Computed values

DFT-PBEsol run on Sr2Lu2Cu2Se3S3 (space group Cm) (remark: doubtful) finished: mean high-frequency relative permittivity = 7.503, directionally averaged long-wavelength refractive index = 2.739
AM05 run on NaPS2 (space group C2/c, monoclinic) finished: mean high-frequency relative permittivity = 6.968, directionally averaged long-wavelength refractive index = 2.640
DFT-PBEsol run on AlInNa2S4 (space group I-4, tetragonal) finished: mean high-frequency relative permittivity = 4.436, directionally averaged long-wavelength refractive index = 2.106, refractive index difference ne − no = 0.011
DFT-PBEsol run on LaRhTe (space group F-43m) (remark: doubtful) finished: mean high-frequency relative permittivity = 17.09, directionally averaged long-wavelength refractive index = 4.133
DFT-PBEsol run on AcLaLi4K2As4 (space group C2/m, monoclinic), (001) in-plane biaxial strain of -0.5% (remark: doubtful) finished: mean high-frequency relative permittivity = 9.411, directionally averaged long-wavelength refractive index = 3.068
DFT-PBEsol run on Rh2O3(II)-type In2O3, uniaxial strain ε = -1.5% along [010] (remark: doubtful) finished: mean high-frequency relative permittivity = 5.395, directionally averaged long-wavelength refractive index = 2.323 [experimental value: unstrained In2O3 (Ia-3): refractive index 1.9985 (minimum-deviation prism); unstrained In2O3 (bixbyite, Ia-3): electronic permittivity 4.6]
DFT-PBEsol run on NiBaO3 (space group P63mc, hexagonal), +3% strain along [11-20], no Poisson relaxation (remark: doubtful) finished: mean high-frequency relative permittivity = 6.205, directionally averaged long-wavelength refractive index = 2.491
DFT-PBEsol run on SnCuYS3 (space group Ama2, orthorhombic) finished: mean high-frequency relative permittivity = 10.26, directionally averaged long-wavelength refractive index = 3.203
DFT (r2SCAN) run on GaB4P4Sb (space group I-4, tetragonal) finished: mean high-frequency relative permittivity = 10.18, directionally averaged long-wavelength refractive index = 3.191
DFT-PBEsol run on Rb2KTeF (space group P4/mmm) finished: mean high-frequency relative permittivity = 3.797, directionally averaged long-wavelength refractive index = 1.949, refractive index difference ne − no = -0.003
DFT (r2SCAN) run on Mg2RbCsCl6 (space group Fm-3m, cubic) finished: mean high-frequency relative permittivity = 2.784, directionally averaged long-wavelength refractive index = 1.669, refractive index difference ne − no = 0.000
DFT (LDA) run on SnMg4GeO8 (space group P3m1, trigonal) finished: mean high-frequency relative permittivity = 3.365, directionally averaged long-wavelength refractive index = 1.834, refractive index difference ne − no = 0.082
DFT (r2SCAN) run on TaKO3 (space group Pm-3m, cubic), uniaxial strain ε = -2.4% along [001] finished: mean high-frequency relative permittivity = 4.886, directionally averaged long-wavelength refractive index = 2.211, refractive index difference ne − no = -0.014 [experimental value: unstrained TaKO3 (Pm-3m): electronic permittivity 4.592, refractive index 2.229 (single crystal, at 633 nm)]
DFT (r2SCAN) run on Lu2O2Te (space group P-3m1, trigonal), at the lattice parameters of Lu2O2Se (remark: doubtful) finished: mean high-frequency relative permittivity = 6.337, directionally averaged long-wavelength refractive index = 2.517
DFT-PBEsol run on Cs2Zn2SnTe4 (space group C2/m), on the lattice of Cs2Cd2SnTe4 (remark: doubtful) finished: mean high-frequency relative permittivity = 8.452, directionally averaged long-wavelength refractive index = 2.907
DFT-PBEsol run on LiNaCsF3 (space group I4mm, tetragonal) finished: mean high-frequency relative permittivity = 2.277, directionally averaged long-wavelength refractive index = 1.509, refractive index difference ne − no = -0.004
DFT (r2SCAN) run on GaAlAu2S4 (space group I-4, tetragonal) (remark: doubtful) finished: mean high-frequency relative permittivity = 7.619, directionally averaged long-wavelength refractive index = 2.760
GAM run on TaHf2YO8 (space group I-4m2, tetragonal), at the lattice parameters of YGe2TaO8 finished: mean high-frequency relative permittivity = 4.673, directionally averaged long-wavelength refractive index = 2.162, refractive index difference ne − no = 0.106
DFT-PBEsol run on AuLaSrSTe2 (space group Cmcm, orthorhombic) (remark: doubtful) finished: mean high-frequency relative permittivity = 10.32, directionally averaged long-wavelength refractive index = 3.213
DFT (r2SCAN) run on LaKFr2I6 (space group Fm-3m, cubic) finished: mean high-frequency relative permittivity = 3.030, directionally averaged long-wavelength refractive index = 1.741, refractive index difference ne − no = 0.000
r2SCAN+D3(BJ)-ATM run on β-Al2TiO5 (space group Cmcm), -0.75% biaxial strain in the (100) plane finished: mean high-frequency relative permittivity = 3.848, directionally averaged long-wavelength refractive index = 1.962 [experimental value: unstrained Al2TiO5 (Cmcm): refractive index 2.025 (at 589 nm, least principal value)]
EV93 run on Al3Ga2InP6 (space group P-4m2, tetragonal) finished: mean high-frequency relative permittivity = 8.299, directionally averaged long-wavelength refractive index = 2.881
r2SCAN+D3(BJ) run on In3GaTeSe3 (space group Pm) finished: mean high-frequency relative permittivity = 10.70, directionally averaged long-wavelength refractive index = 3.271
r2SCAN+D3(BJ) run on Cs4HFBr2 (space group P2/m, monoclinic) finished: mean high-frequency relative permittivity = 2.562, directionally averaged long-wavelength refractive index = 1.601